| Crystal | Space group | experiment | Method | Remark | Result |
|---|---|---|---|---|---|
| ZnSiP2 | Pna21 | ZnSiP2 (I-42d): highest zone-centre phonon 494 cm⁻¹ (optical phonon spectroscopy) | PET-MAD-S 1.6 (machine-learned potential) | without LO-TO splitting | highest optical phonon frequency at Γ 481 cm^-1 |
| ordered Sr₀.₇₅Ca₀.₂₅S | Pm3̄m, no. 221 | - | rSCAN | - | electron effective mass 0.42 m0 |